Simulation summary

vdW-DF-C09 gives Ti3HfCN3 (Amm2) (+2.25% biaxial strain in the (100) plane) an average volume per atom of 10 Å³/atom.
PET-OMAD-S (machine-learned potential) gives orthorhombic silver indium bismuth antimonide Ag3In3BiSb (Pmm2) (remark: without LO-TO splitting) a top zone-centre optical mode of 159 cm-1.
PBEsol predicts that Cs2AgYCl6 (Fm-3m) has a calculated energy gap of 3.7 eV.
PBEsol predicts that an ultrathin sheet of zirconium tin sulfide ZrSn3S8 has a m_h* (harmonic average over directions) of 0.349 m0.
PBEsol gives cubic Fe-Au compound Fe3Au (Pm-3m) a θ_D^el of 353.6 K.
r2SCAN predicts that trigonal AlIn2AsSb2 (P3m1) has a DOS within ~0.2 eV of E_F of 0.023 states/eV per atom.
PBEsol predicts that alpha-quartz-type GaAsO4 ((10-10) in-plane biaxial strain of +0.8%) has a strain-induced change in total energy of 0.240 meV/atom and an avg. in-plane stress (+ = tension) of 0.578 GPa.
PBEsol predicts that monoclinic Pb6S5Se (C2/m) has a lattice constant a of 13.26 Å, a unit-cell edge length b of 5.928 Å, a unit-cell parameter c of 8.387 Å, a volumetric mass density of 7.875 g/cc, an avg. NN distance r_NN of 2.943 Å and an angle β between the conventional lattice vectors a and c of 108.4 °.
PBE gives monoclinic hafnium tungsten titanium silicide HfWTi2Si4 (Pm) (uniaxial strain ∥ [100]: +1.6%, transverse dimensions constant) a DOS within ~0.2 eV of E_F of 0.539 states/eV per atom.
AM05 predicts that tetragonal NbNO (I41md) ((001) in-plane biaxial strain of -1.5%) has a strain-induced change in total energy of 6.311 meV/atom and an avg. in-plane stress (+ = tension) of -4.868 GPa.
SCAN gives monoclinic ordered Ge1.5Si1.5N4 (Pm) (+1.5% biaxial (001) strain at constant perpendicular cell length) an average electron effective mass of 0.34 m0.
LDA gives orthorhombic ordered Ta0.5Nb0.5P (Pmm2) an average volume per atom of 15 Å³/atom.
r2SCAN predicts that trigonal calcium manganese sulfide CaMn2S3 (P-3m1) has a net magnetic moment μ of 1.7 Bohr magnetons per atom.
r2SCAN+rVV10 predicts that Sr2Hg2CTe (P-6) has a DOS within ~0.4 eV of E_F of 0.242 states/eV per atom.
PBEsol predicts that orthorhombic ordered In0.75Ga0.25P (Pmmm) has a ΔH_f of 0.2 eV per atom.
HSE06 gives trigonal lutetium yttrium scandium oxide Lu2YSc3O9 (P3m1) a calculated energy gap of 5.1 eV.
r2SCAN predicts that CaCH2O3Cl (C2/m) (-0.5% biaxial strain in the (001) plane) has a lattice constant a of 9.756 Å, a unit-cell edge length b of 7.297 Å, a unit-cell parameter c of 6.916 Å, a volumetric mass density of 2.444 g/cc, an avg. NN distance r_NN of 1.411 Å and a shortest Ca–neighbor distance in the first coordination shell of 2.426 Å. Experiment gives CaCH2O3Cl (C2/m) b = 7.38 Å (single crystal, 297 K, single-crystal X-ray diffraction, on the paper's own axes).
PBE predicts that GeSi3O8 (Cmmm) (+2.4% biaxial strain in the (001) plane, other dimensions held) has a m_h* (harmonic average over directions) of 1.411 m0.
PBEsol predicts that ZrHfS4 (R-3m) has an average volume per atom of 18 Å³/atom.
optB86b-vdW gives trigonal tantalum niobium carbide TaNbC (P-3m1) ((11-20) in-plane biaxial strain of +0.75%) an average volume per atom of 14 Å³/atom.
PBEsol predicts that InGaAs2 (R-3m) (remark: without LO-TO splitting) has a top zone-centre optical mode of 148 cm-1.
PBE gives an ultrathin sheet of ordered Zr0.75Ti0.25S2 (keeping the HfZr3S8 lattice) an EA of 5.5 eV.
PET-MAD-S 1.6+D3(BJ) (machine-learned potential) gives hexagonal tungsten selenide WSe2 (P63/mmc) (keeping the WS2 lattice) a bulk elastic modulus of 102 GPa. Experimentally, unstrained WSe2 (P63/mmc) has a bulk modulus of 72 GPa.
PBE+D3(BJ) predicts that monoclinic Hf2VS2Se4 (C2/m) (remark: doubtful) has an average volume per atom of 21 Å³/atom.